DFT results

| Compound | Space group | Case | Method | Remark | Highest Γ-point phonon frequency [cm-1] | lab value |
|---|---|---|---|---|---|---|
| H6Rb3Rh | Fm-3m, no. 225 | -2.4% axial strain along [110] at fixed cross-section | GGA-PBEsol | without LO-TO splitting | 1964 | - |
| As2CaSrZn | Cmc21, no. 36 | biaxially strained by +1.6% in the (100) plane, cell otherwise fixed | GGA-PBEsol | without LO-TO splitting | 246 | - |
| GeIn2O | R-3m, no. 166 | - | MACE-MPA-0 (machine-learned potential) | without LO-TO splitting | 483 | - |
| TiOs2Sn | Fm-3m | - | r²SCAN | without LO-TO splitting | 228 | - |
| CN3Zr4 | R-3m, no. 166 | +1.5% [0001]/[1-100] shear strain | r²SCAN | without LO-TO splitting | 598 | - |
| AgSnSb | F-43m | - | PBEsol+D3 | without LO-TO splitting | 118 | - |
| magnetite (iron(II,III) oxide) | - | under an applied pressure of 15 GPa | r²SCAN | without LO-TO splitting | 694 | Fe3O4 (magnetite (inverse spinel), Fd-3m) at ambient pressure: highest zone-centre phonon = 667 cm⁻¹ (micro-Raman) |
| B2Ba2CaO2Se4 | P-1, no. 2 | - | r²SCAN | without LO-TO splitting | 1346 | - |
| NiTi | P21/m, no. 11 | +1.2% [100]/[010] shear strain | MEAM (force field) | doubtful: it relaxed to a cell whose proportions differ from the given one's by over 8%; without LO-TO splitting | 310 | - |
| BaPtO3 | Cmcm | - | r²SCAN | without LO-TO splitting | 584 | - |
| In2Ga2PSb3 | P3m1 | +1.6% uniaxial strain along [0001], other dimensions held | r²SCAN | without LO-TO splitting | 304 | - |
| Ba2H2Se | P-3m1, no. 164 | - | BEEF-vdW | without LO-TO splitting | 733 | - |
| ordered InP0.25Sb0.75 | R3m, no. 160 | biaxially strained by -4.5% in the (0001) plane, cell otherwise fixed | PET-OMAD-S (machine-learned potential) | without LO-TO splitting | 319 | - |
| Ag2Au2SbSn | I4mm, no. 107 | lattice fixed to that of Au2Cu2SnSb | r²SCAN | without LO-TO splitting | 213 | - |
| Al2MoRu3 | P4/mmm, no. 123 | lattice fixed to that of MoRu3Si2 | HSE | without LO-TO splitting | 368 | - |
| full-Heusler AlCo2Fe | - | +0.75% uniaxial strain parallel to [111] | SevenNet-0 (machine-learned potential) | without LO-TO splitting | 313 | - |
| Cu2PtTi | Cmcm, no. 63 | - | EAM (force field) | without LO-TO splitting | 300 | - |
| Al2GaN5Sc2 | I-4m2, no. 119 | - | PET-OMAD-S+D3(BJ) (machine-learned potential) | without LO-TO splitting | 759 | - |
| marcasite-type nickel diselenide | Pnnm, no. 58 | - | GGA-PBEsol | without LO-TO splitting | 223 | - |
| CuLa2Si | Fm-3m, no. 225 | - | BLYP | without LO-TO splitting | 181 | - |
| Ge2Mn3Sn | P6/mmm, no. 191 | - | SevenNet-l3i5 (machine-learned potential) | without LO-TO splitting | 301 | - |
| InPrSe2 | Amm2, no. 38 | - | PET-OMat-S (machine-learned potential) | without LO-TO splitting | 188 | - |
| CsKLi2ZrTe4 | P2 | on the lattice of CsKLi2ZrSe4 | r²SCAN | without LO-TO splitting | 437 | - |
| TiGe2 | P6222 | - | HSE | without LO-TO splitting | 281 | - |
| F6NbTi | Fm-3m, no. 225 | - | GGA-PBEsol | without LO-TO splitting | 508 | - |
| SSe3Te2Zr3 | P3m1, no. 156 | - | r2SCAN+rVV10 | without LO-TO splitting | 299 | - |
| Ag4CaP2 | R-3m, no. 166 | - | r²SCAN | without LO-TO splitting | 223 | - |
| Al2In3P2Sb3 | R3m, no. 160 | - | r²SCAN | without LO-TO splitting | 416 | - |
| cubic perovskite BaMoO3 | - | -1% uniaxial strain parallel to [111] | r²SCAN | without LO-TO splitting | 540 | - |
| Mg3Se4Sn | I-42m, no. 121 | - | r²SCAN | without LO-TO splitting | 284 | - |
| Cu8NiPt | P4/m, no. 83 | biaxially strained by +0.8% in the (001) plane | PET-MAD-S 1.6 (machine-learned potential) | without LO-TO splitting | 241 | - |
| AgZnZr6 | Pm-3, no. 200 | - | MACE-MPA-0 (machine-learned potential) | without LO-TO splitting | 146 | - |